BEEF-vdW run on Pd1 Ti1 (space group Pm-3m, cubic), at 16 GPa finished: volume per atom = 14.8 Å3/atom; vs measured: Pd1 Ti1 (Pm-3m) at ambient pressure: volume = 16.08 Å³/atom (diffraction)
DFT-r2SCAN run on Al5 Sn1 Sr4 (space group Amm2, orthorhombic) finished: mean density of states in a window of roughly ±0.2 eV centred on E_F = 0.417 states/eV per atom, polycrystalline shear modulus in the Voigt-Reuss-Hill approximation = 27.95 GPa, Hill Young's modulus E_H = 66.92 GPa, ν_VRH = 0.197, v_L (polycrystal) = 4.772 km s⁻¹, polycrystalline transverse sound velocity = 2.931 km s⁻¹